Calculated properties

With r²SCAN+rVV10, we obtain for AlLa3O (No. 63) a density of states within about 0.4 eV of the Fermi level of 0.814 states/eV per atom.

Calculations on the (001) surface of AgTeF6 (No. 225) (film thickness 8.6 Å) with HSE06 (remark: doubtful: it includes the strain energy of another functional's geometry) yield a surface energy of 0.09 J/m².

Calculations on ordered HfSe1.25Te0.75 (No. 6) with N12-SX yield a calculated widest gap near the Fermi level of 0.308 eV and a calculated gap between filled and empty levels of 0.308 eV.

With HSE06, we obtain for Ni5Pt4Mn (No. 83) (remark: doubtful: it includes the strain energy of another functional's geometry) a formation energy of -0.34 eV per atom.

Calculations on PdPt2Ir3 (No. 2) with HSE06 yield a volume of 14.5 Å³ per atom.

With PBEsol, we obtain for the (010) surface of TiWNb2O8 (No. 65) (film thickness 6.9 Å) a work function of 4.27 eV.

With vdW-DF3-opt1, we obtain for the (10-10) surface of Hf6CuTe2 (P-62m) (19.5 Å film) (remark: doubtful: it includes the strain energy of another functional's geometry) a surface energy of 1.50 J/m².

With r2SCAN, we obtain for lead substituting for germanium (PbGe) in MnCoCaGe2 (No. 119) (1 out of 10) (remark: doubtful) a density of states within about 0.4 eV of the Fermi level of 0.423 states/eV per atom, a spin polarisation near the Fermi level of 16.55 %, a net spin moment of the cell of 11.53 μB and a largest spin moment on one atom of 3.576 μB.

Calculations on the (100) surface of AgInBi (Immm) (4.2 Å film) with HSE03 yield a work function of 4.55 eV.

With PBEsol, we obtain for the (111) surface of beta-magnesium silicide (film thickness 7.3 Å) a surface energy of 0.68 J/m².

With BEEF-vdW, we obtain for molybdenum substituting for vanadium (Mo_V) in VMgO3 (No. 63) (1 out of 6) (remark: doubtful: it includes the strain energy of another functional's geometry) a substitution energy of 2.63 eV.

Calculations on the (010) surface of NiIrCr (No. 11) (film thickness 10.4 Å) with r2SCAN yield a mean distance to the nearest neighbour of 2.473 Å, a distance between the film's outermost nuclei of 8.301 Å and a shortest distance between two atoms of 2.424 Å.

Calculations on chalcopyrite copper indium diselenide (No. 122) with LDA yield a formation energy of -0.42 eV per atom. Experimentally, it has a formation enthalpy of -200 kJ/mol, or -0.52 eV/atom.

Calculations on GaCoMo4Se7S (No. 160) with r2SCAN yield a volume of 20.1 Å³ per atom.

Calculations on Ge3AsP2 (C2/m) with HSE06+D3(BJ) yield a calculated widest gap near the Fermi level of 1.362 eV and a calculated gap between filled and empty levels of 1.362 eV.

With HSE06, we obtain for the neutral copper vacancy (VCu) (next to 4 Cu and 8 Ti) in Cu4AgTi3 (No. 25) (32 atoms per supercell) a density of states within about 0.4 eV of the Fermi level of 0.554 states/eV per atom.

With HSE12s, we obtain for barium substituting for lanthanum (BaLa) (13-fold site) in YLa4Mg3 (No. 123) (1 out of 16) a density of states within about 0.4 eV of the Fermi level of 1.027 states/eV per atom.

With r2SCAN, we obtain for the (100) surface of PtRb2Te2 (No. 71) (film thickness 4.0 Å) a work function of 3.70 eV.

With mBEEF, we obtain for the (100) surface of GaCu2LaGe (No. 129) (film thickness 8.4 Å) a density of states within about 0.2 eV of the Fermi level of 0.729 states/eV per atom.

Calculations on the neutral ruthenium vacancy (VRu) in Ru2LaSrSi2 (No. 99) (24 atoms per supercell) with r2SCAN yield a mean outward shift of the defect site's first shell of neighbours of -0.082 Å and a largest shift of a host atom of 0.143 Å.

With r2SCAN, we obtain for hafnium substituting for titanium (HfTi) in GaTi3Zr3Sb2 (No. 189) (Hf doping level: 16.7%) a lattice constant a of 7.302 Å, a lattice constant c of 3.930 Å, a mean distance from the doped site to its 12 nearest neighbours of 3.051 Å and a change in volume per atom of 1.387 %.

With HSE06, we obtain for Al2In2NP3 (No. 25) a calculated widest gap near the Fermi level of 0.826 eV and a calculated gap between filled and empty levels of 0.826 eV.

With LDA, we obtain for the (001) surface of FeCoNi3 (Cmcm) (13.9 Å film) (remark: doubtful: it includes the strain energy of another functional's geometry) a surface energy of 3.24 J/m².

Calculations on iodine substituting for selenium (ISe) in La3Se4 (No. 220) (1 out of 16) with OFR2 yield a density of states within about 0.4 eV of the Fermi level of 0.749 states/eV per atom.

With HISS, we obtain for a (010)-oriented film of Ru2LaB2 (approximately 9 Å thick) a calculated band gap of 0.00 eV.

With HSE06, we obtain for cadmium substituting for indium (CdIn) in InIrZrMg (No. 216) (1 out of 8) (remark: doubtful: the k-mesh, or the interpolation on it, may be too coarse) a calculated widest gap near the Fermi level of 0.959 eV.

Calculations on Pb2K3Cl8 (No. 2) with PBEsol yield a volume of 37.4 Å³ per atom.

Calculations on Ir3S2Te4 (No. 12) with r2SCAN yield a density of states within about 0.4 eV of the Fermi level of 0.197 states/eV per atom.

With BLYP, we obtain for a neutral La vacancy (site 2 of 4) in La9AlSn2 (P4/mmm) (24-atom cell, from the pure elements) (remark: doubtful: it includes the strain energy of another functional's geometry) a formation energy of 0.60 eV.

Calculations on the neutral platinum vacancy (VPt) in a sheet of Pt3MnO8 (36 atoms per supercell) with r²SCAN+rVV10 (remark: not the ground state) yield a calculated widest gap near the Fermi level of 1.146 eV and a calculated gap between filled and empty levels of 0.081 eV.

Calculations on hafnium nitride (No. 194) with PET-OMat-S (machine-learned potential) yield a volume of 11.7 Å³ per atom. In experiments on HfN (Fm-3m), the volume is 11.53 Å³/atom (diffraction).

With PBEsol, we obtain for manganese substituting for zirconium (MnZr) in AlZr2Sc (No. 123) (1 out of 16) a density of states within about 0.4 eV of the Fermi level of 0.986 states/eV per atom, a spin polarisation near the Fermi level of 0.78 % and a largest spin moment on one atom of 3.240 μB.